DFT results

Within r2SCAN+rVV10, Cs3AuO (space group R-3, No. 148) is found to have a volume of 36.8 Å³ per atom. As measured, Cs3AuO (P63/mmc) has a volume of 37.49 Å³/atom (diffraction).
Within r2SCAN, Y4Se3S3 (space group R32, No. 155) is found to have a volume of 27.1 Å³ per atom.
Within PBEsol, Pd6Tl2B (space group Fm-3m, No. 225) is found to have a volume of 15.3 Å³ per atom.
LiIn2SbSe2 (space group I-4m2, No. 119) was studied in r2SCAN+rVV10, where its volume equals 28.6 Å³ per atom.
Within r2SCAN+rVV10, SrMnSn (space group P4/nmm, No. 129) is found to have a volume of 27.6 Å³ per atom. In the lab, it shows a volume of 27.89 Å³/atom (diffraction).
Within r2SCAN, Y2Rh3Zn14 (space group R-3m, No. 166) is found to have a volume of 15.6 Å³ per atom.
Within r2SCAN, zinc-blende GaSb is found to have a volume of 28.8 Å³ per atom.
NaMg4V3O12 (space group I-42d, No. 122) was studied in r2SCAN, where its volume equals 11.3 Å³ per atom. Measurements on NaMg4V3O12 (I-42d) find a volume of 11.45 Å³/atom (diffraction).
Within rev-vdW-DF2, TiClF3 (space group I4mm, No. 107) is found to have a volume of 17.6 Å³ per atom.
Within PBEsol, MgPd4PtSe (space group P4/mmm, No. 123) is found to have a volume of 15.6 Å³ per atom.
ZrSCl6 (space group P-1) was studied in r2SCAN+rVV10, where its volume equals 27.7 Å³ per atom.
CaMgAs (space group P4/nmm, No. 129) was studied in r2SCAN, where its volume equals 23.0 Å³ per atom.